First-principles data

crystal, symmetry, case, functional, remark, result, lab value
LaTi2Ni, P4/mmm, using the LaSc2Ni cell parameters, r2SCAN, -, "density of states within about 0.2 eV of the Fermi energy 1.902 states/eV per atom; Fermi velocity averaged over the Fermi surface 1.875 10⁵ m/s; Drude ħω_p (rms average over x, y and z) 3.440 eV; in-plane Drude plasma frequency 3.642 eV; free-carrier plasma energy in the c direction 2.997 eV; mean ρ0 × λ over crystal directions 10.27 10⁻¹⁶ Ω m²", -
cubic Laves phase NbCr2, -, -, AM05, -, density of states within about 0.2 eV of the Fermi energy 1.178 states/eV per atom, -
VO, P4/nmm, shear strain of +1.5% between the [100] and [001] directions, PBEsol, -, density of states within about 0.2 eV of the Fermi energy 0.717 states/eV per atom; Fermi velocity averaged over the Fermi surface 3.533 10⁵ m/s; E_strain 0.100 meV/atom; shear stress component 0.282 GPa, -
HfTiZnCu, P4mm, -, PBEsol, -, density of states within about 0.2 eV of the Fermi energy 0.414 states/eV per atom; Fermi velocity averaged over the Fermi surface 4.373 10⁵ m/s; modulus of rigidity (Hill average) 54.84 GPa; Young's modulus (Voigt–Reuss–Hill average) 144.2 GPa; single-crystal elastic constant C11 179.2 GPa; single-crystal elastic constant C12 97.68 GPa, -
L21 MnCo2Al, -, "+2.4% biaxial strain parallel to (111), zero out-of-plane strain", AM05, -, density of states within about 0.2 eV of the Fermi energy 0.618 states/eV per atom; Fermi velocity averaged over the Fermi surface 1.549 10⁵ m/s; near-EF spin polarization 68.25 %; maximum local spin moment 2.681 μB; E_strain 19.27 meV/atom; ⟨σ∥⟩ (tension positive) 11.28 GPa, -
HfZr3Al4, Cm, -, optB88-vdW, -, density of states within about 0.2 eV of the Fermi energy 0.722 states/eV per atom, -
Au4Al3, I4/mmm, shear strain of +3.6% between the [110] and [001] directions, r2SCAN+D4, -, density of states within about 0.2 eV of the Fermi energy 0.145 states/eV per atom, -
ReIr5, Cmmm, "(001) biaxial strain, ε = +1.5%", OFR2, -, density of states within about 0.2 eV of the Fermi energy 0.799 states/eV per atom; E_strain 12.52 meV/atom; ⟨σ∥⟩ (tension positive) 9.429 GPa, -
V5Al, Cmmm, -, r2SCAN, -, density of states within about 0.2 eV of the Fermi energy 0.884 states/eV per atom, -
NbRu2Ge, Fm-3m, using the HfRu2Ge cell parameters, optB88-vdW, -, density of states within about 0.2 eV of the Fermi energy 1.567 states/eV per atom; Fermi velocity averaged over the Fermi surface 1.733 10⁵ m/s, -
ordered Ga0.25In0.75As, P2/m, P = 3 GPa, r2SCAN+SOC, -, density of states within about 0.2 eV of the Fermi energy 0.343 states/eV per atom, -
V4GaGe, P4/mmm, -, PBEsol, -, density of states within about 0.2 eV of the Fermi energy 0.762 states/eV per atom; modulus of rigidity (Hill average) 91.02 GPa; Young's modulus (Voigt–Reuss–Hill average) 234.3 GPa; single-crystal elastic constant C11 266.2 GPa; single-crystal elastic constant C12 164.8 GPa; single-crystal elastic constant C13 119.7 GPa, -
YCu3As2, P-3m1, on the lattice of YCu3P2, PBEsol+SOC, -, density of states within about 0.2 eV of the Fermi energy 0.091 states/eV per atom, -
MgNaN, Ama2, -, AM05, -, density of states within about 0.2 eV of the Fermi energy 0.263 states/eV per atom, -
Al3PTe2, I4/mmm, -, PBEsol, -, density of states within about 0.2 eV of the Fermi energy 0.288 states/eV per atom; single-crystal elastic constant C11 134.8 GPa; single-crystal elastic constant C12 34.81 GPa; single-crystal elastic constant C13 47.01 GPa; single-crystal elastic constant C33 19.45 GPa; single-crystal elastic constant C44 12.83 GPa, -
Ba2IrNiO6, I4/mmm, using the Sr2IrNiO6 cell parameters, PBEsol, doubtful, density of states within about 0.2 eV of the Fermi energy 0.306 states/eV per atom; maximum local spin moment 1.686 μB, -
CuFeSb, P4/nmm, -, HSE06, -, density of states within about 0.2 eV of the Fermi energy 0.220 states/eV per atom; near-EF spin polarization 20.99 %; maximum local spin moment 3.028 μB, "ordered moment = 1.5 μB (for Fe, neutron powder diffraction)"
LaPtC2, Amm2, -, HSE06, -, density of states within about 0.2 eV of the Fermi energy 0.249 states/eV per atom; Fermi velocity averaged over the Fermi surface 4.905 10⁵ m/s, -
HfTiAsP, P-6m2, -, OFR2, -, density of states within about 0.2 eV of the Fermi energy 0.320 states/eV per atom, -
NbNiPt, C2/c, "(001) biaxial strain, ε = +1.5%", PBEsol, -, density of states within about 0.2 eV of the Fermi energy 0.703 states/eV per atom; E_strain 9.182 meV/atom; ⟨σ∥⟩ (tension positive) 6.652 GPa, -
BaCa2Al, P4/mmm, -, PBEsol, -, density of states within about 0.2 eV of the Fermi energy 1.149 states/eV per atom; Fermi velocity averaged over the Fermi surface 3.090 10⁵ m/s; modulus of rigidity (Hill average) 14.10 GPa; Young's modulus (Voigt–Reuss–Hill average) 34.06 GPa; single-crystal elastic constant C11 40.60 GPa; single-crystal elastic constant C12 5.17 GPa, -
Ru2ZnAl3, Cmmm, using the Ru2AuAl3 cell parameters, LAK, -, density of states within about 0.2 eV of the Fermi energy 0.339 states/eV per atom, -
BaMg2InGa, I4mm, -, HSE06, -, density of states within about 0.2 eV of the Fermi energy 0.428 states/eV per atom, -
YCo2P2, I4/mmm, "-2.4% biaxial strain parallel to (100), zero out-of-plane strain", OFR2, -, density of states within about 0.2 eV of the Fermi energy 0.382 states/eV per atom; near-EF spin polarization 4.94 %; maximum local spin moment 0.634 μB; E_strain 21.46 meV/atom; ⟨σ∥⟩ (tension positive) -10.61 GPa, -